Computed values

Within vdW-DF-cx, hexagonal SrPb₂Cl₆ (P-62m, hexagonal) is found to have a calculated lowest direct bandgap of 3.17 eV.
Within DFT-HSE06, NaNbO3 (R3m) is found to have a calculated lowest direct bandgap of 4.86 eV. As measured, NaNbO3 (Pbcm) has a smallest direct gap of 4.45 eV (295 K, spectroscopic ellipsometry).
Within DFT-HSE06, rock-salt thallium monochloride (Fm-3m, cubic) is found to have a calculated lowest direct bandgap of 3.08 eV. In experiments on TlCl (CsCl structure, Pm-3m), the smallest direct gap is 3.41 eV (4.2 K, X6+ to X6-).
Within DFT-HSE06, rhombohedral Bi₂CdHfO₆ (R3, rhombohedral) is found to have a calculated lowest direct bandgap of 4.52 eV, a density of 7.30 g/cm3 and a ΔE vs. competing phases of 81 meV/atom.
Within DFT-HSE06, monoclinic HgSn₂S₅ (P2₁/m, monoclinic) is found to have a calculated lowest direct bandgap of 0.97 eV.
Within DFT-r2SCAN, tetragonal tin(IV) oxide (I4/m, tetragonal) is found to have a calculated lowest direct bandgap of 2.82 eV. Measurements on SnO2 (P42/mnm) find a band gap of 3.5 eV (approximate).
Within DFT-PBEsol, orthorhombic Ge₄Ir₆As₄S₉ (Cmc2₁, orthorhombic) is found to have a calculated lowest direct bandgap of 1.33 eV.
Within DFT-HSE06, orthorhombic ZrGeTe₃Se (Pmn2₁, orthorhombic) is found to have a calculated lowest direct bandgap of 1.39 eV and a calculated band gap with SOC of 1.09 eV.
Within DFT-HSE06, cubic Rb₂NaTlF₆ (Fm-3m, cubic) is found to have a calculated lowest direct bandgap of 5.68 eV.
Within DFT-HSE06, trigonal CsBiSnSe₃ (P3m1, trigonal) is found to have a calculated lowest direct bandgap of 1.06 eV.
Within DFT-HSE06, CsTlSe (P63mc) is found to have a calculated lowest direct bandgap of 2.30 eV.
Within DFT-HSE06, SnNb2O6 (C2/c) is found to have a calculated lowest direct bandgap of 2.63 eV and a calculated band gap with SOC of 2.50 eV. When SnNb2O6 (C2/c) is measured, the optical gap is 2.33 eV (roughly, with about 2.45 eV in most powders from a flux, at an unstated temperature, by diffuse reflectance).
tetragonal Cu₃In₃Se₄Br₄ (P-4, tetragonal) was studied in DFT-r2SCAN, where its calculated lowest direct bandgap equals 0.65 eV.
Within DFT-HSE06, orthorhombic Cs₂Pd₃S₄ (Fmmm, orthorhombic) is found to have a calculated lowest direct bandgap of 2.49 eV.
Within DFT-HSE06, orthorhombic RuAsP (Pmn2₁, orthorhombic) is found to have a calculated lowest direct bandgap of 1.53 eV.
Within DFT-r2SCAN, monoclinic Tl₂Sn₂S₃ (C2/c, monoclinic) is found to have a calculated lowest direct bandgap of 1.26 eV.
Within DFT-HSE06, CuIn2Si2As5 (P1) is found to have a calculated lowest direct bandgap of 1.05 eV and a density of 5.12 g/cm3.
Within DFT-HSE06, orthorhombic dipotassium peroxide (Immm, orthorhombic) is found to have a calculated lowest direct bandgap of 4.06 eV.
Within DFT-HSE06, tetragonal CuHg₂AlTe₄ (I-42m, tetragonal) is found to have a calculated lowest direct bandgap of 0.96 eV and a density of 6.66 g/cm3.
Within DFT-HSE06, SbAsO4 (P21/m) is found to have a calculated lowest direct bandgap of 4.91 eV.
TiPO3N (Ama2) was studied in DFT-HSE06, where its calculated lowest direct bandgap equals 3.07 eV.
tetragonal sulfur(II) chloride (P-42₁m, tetragonal) was studied in r2SCAN+rVV10, where its calculated lowest direct bandgap equals 2.00 eV.
rhombohedral Na₃CrO₃F₃ (R3, rhombohedral) was studied in DFT-HSE06, where its calculated lowest direct bandgap equals 4.19 eV.
cubic Cs₂GaSbCl₆ (Fm-3m, cubic) was studied in DFT-HSE06, where its calculated lowest direct bandgap equals 0.84 eV.
monoclinic Sn₂SiSe₄ (Pc, monoclinic) was studied in r2SCANh, where its calculated lowest direct bandgap equals 1.54 eV and its density equals 4.35 g/cm3.
hexagonal tripotassium antimonide (P6₃/mmc, hexagonal) was studied in DFT-HSE06, where its calculated lowest direct bandgap equals 0.98 eV. In the lab, K3Sb (P63/mmc) shows a band gap of 1.1 eV (α).
Within DFT-HSE06, rhombohedral BAsO₃ (R3c, rhombohedral) is found to have a calculated lowest direct bandgap of 5.45 eV.
tetragonal MnNbO₄ (I4₁md, tetragonal) was studied in DFT-HSE06, where its calculated lowest direct bandgap equals 2.59 eV.
Na3VSeS3 (Cc) was studied in DFT-HSE06, where its calculated lowest direct bandgap equals 1.84 eV.
Within DFT-r2SCAN, rhombohedral GeSiO₄ (R-3, rhombohedral) is found to have a calculated lowest direct bandgap of 5.48 eV.
thortveitite-type lutetium disilicate was studied in DFT-HSE06, where its calculated lowest direct bandgap equals 6.54 eV. When Lu2Si2O7 (C2/m) is measured, the optical gap is 7.15 eV (10 K, exciton peak in synchrotron VUV luminescence excitation).
trigonal K₂ThI₆ (P-31m, trigonal) was studied in DFT-HSE06, where its calculated lowest direct bandgap equals 4.34 eV.